First-principles data

## orthorhombic SrSeO<sub>4</sub> (No. 63)
r2SCAN results
volume: 16 Å³/atom
observed: SrSeO4 (P21/c): volume = 14.52 Å³/atom (diffraction)

## orthorhombic MnPt<sub>2</sub>Zn<sub>8</sub> (No. 71)
PBEsol results
remark: not the ground state
volume: 14 Å³/atom